DFT results

Crystal, Symmetry, Case, Method, Result, measured
Mg2CdZnTe4, Pmm2, +1.12% shear strain between [010] and [100], MN12-SX, theoretical smallest direct gap 2.349 eV, -
delafossite silver aluminium oxide, #166, ε_biax = +1% in the (0001) plane, MVS, theoretical smallest direct gap 3.538 eV, -
Cu2MgSiSe2Te2, Fmm2, -, HISS, theoretical smallest direct gap 1.947 eV; mh* (harmonic average over directions) 0.379 m_e, -
HgMg3Se3Te, P3m1, "+2.4% biaxial strain in the (11-20) plane, other dimensions held", B3LYP+SOC, theoretical smallest direct gap 1.042 eV; energy relative to the unstrained structure 9.544 meV/atom; average of the two in-plane principal stresses (tension taken as positive) 2.066 GPa, -
NaHSe, C2, on the lattice of NaHS, DFT-r2SCAN, theoretical smallest direct gap 3.214 eV, -
KAuF6, R-3m, -, TPSS, theoretical smallest direct gap 2.515 eV, -
C6N6O3, P63/m, at 4 GPa, DD-r²SCANH, theoretical smallest direct gap 4.220 eV, -
magnesium strontium oxide Mg2SrO3, #164, -, DFT-HSE06, theoretical smallest direct gap 5.149 eV, -
rock-salt gallium mononitride, -, ε_biax = -2% in the (111) plane, DSH, theoretical smallest direct gap 4.688 eV, "unstrained GaN (hexagonal, P63mc): band gap 3.4 eV"
indium mononitride (InN), #216, under uniaxial strain of +1% in the [110] direction, HSEsol, theoretical smallest direct gap 0.364 eV, "unstrained InN (zincblende, F-43m): band gap 0.61 eV (direct)"
scandium silver sulfide ScAgS2, #113, -, DFT-HSE06, theoretical smallest direct gap 1.709 eV, -
ordered Ga0.4Al0.6P, #160, at p = 4 GPa, DFT-HSE06, theoretical smallest direct gap 3.051 eV, -
strontium magnesium hafnium oxide SrMg2Hf2O7, #139, -, DFT-HSE06, theoretical smallest direct gap 5.831 eV, -
barium carbonate (BaCO3), #160, "+1% equibiaxial strain in (0001), other strain components zero", OFR2, theoretical smallest direct gap 4.852 eV, -
Pb2HfGeO8, #35, keeping the HfSn2GeO8 lattice, DFT-HSE06, theoretical smallest direct gap 2.570 eV, -
HgNa2SiS4, #121, under uniaxial strain of -4.5% in the [110] direction, SCAN, theoretical smallest direct gap 2.005 eV, -
sodium thallium cadmium sulfide NaTlCdS2, #12, -, GW (G₀W₀@HSE06), theoretical smallest direct gap 2.311 eV, -
stannite CdCu2SiTe4, -, -, WC, theoretical smallest direct gap 0.324 eV, -
YHCl2, #194, -, PBEsol0, theoretical smallest direct gap 5.860 eV, -
TiHfN2O, #107, -, AM05, theoretical smallest direct gap 1.304 eV, -
yttrium aluminum chloride YAlCl6, #5, -, HSE06+D3, theoretical smallest direct gap 6.051 eV, -
WMoNaCs3O8, #156, -, WC, theoretical smallest direct gap 4.717 eV, -
PbB2SnO6, R-3, +2% uniaxial strain along [0001], r²SCAN0+SOC, theoretical smallest direct gap 6.289 eV, -
ordered Al0.5Ga0.5N, #31, -, GLLB-SC, theoretical smallest direct gap 4.646 eV, -
lithium rhodium fluoride LiRhF4, #65, -, DFT-PBEsol, theoretical smallest direct gap 1.310 eV, -
ordered MgSe0.5Te0.5, #166, under uniaxial strain of +1% in the [1-100] direction, DFT-HSE06, theoretical smallest direct gap 2.046 eV; energy relative to the unstrained structure 0.646 meV/atom; tension-positive uniaxial stress 0.913 GPa, -
beryllium copper indium sulfide Be2CuInS4, #121, -, GW (G₀W₀@PBEsol), theoretical smallest direct gap 2.549 eV, -
barium magnesium telluride Ba4MgTe5, #166, -, DFT-HSE06, theoretical smallest direct gap 2.544 eV, -
thallium cadmium fluoride Tl2CdF4, #139, -, DFT-HSE06, theoretical smallest direct gap 4.929 eV, -
6H-CdI2, P3m1, -, DFT-HSE06, theoretical smallest direct gap 3.425 eV, "CdI2 (P63mc): smallest direct gap 3.8 eV (at an unstated temperature, by optical reflectivity, on a single crystal)"
ordered Mg0.4Zn0.6O, #119, -, DFT-HSE06, theoretical smallest direct gap 3.125 eV, "Mg0.4Zn0.6O (alloy, wurtzite, P63mc): optical gap 4.35 eV (film, 298 K, direct-gap plot, excitonic edge, barrier layer, optical transmittance)"
ordered Ba0.8Ca0.2Te, #139, "+2.4% equibiaxial strain in (110), other strain components zero", TASK, theoretical smallest direct gap 3.017 eV, -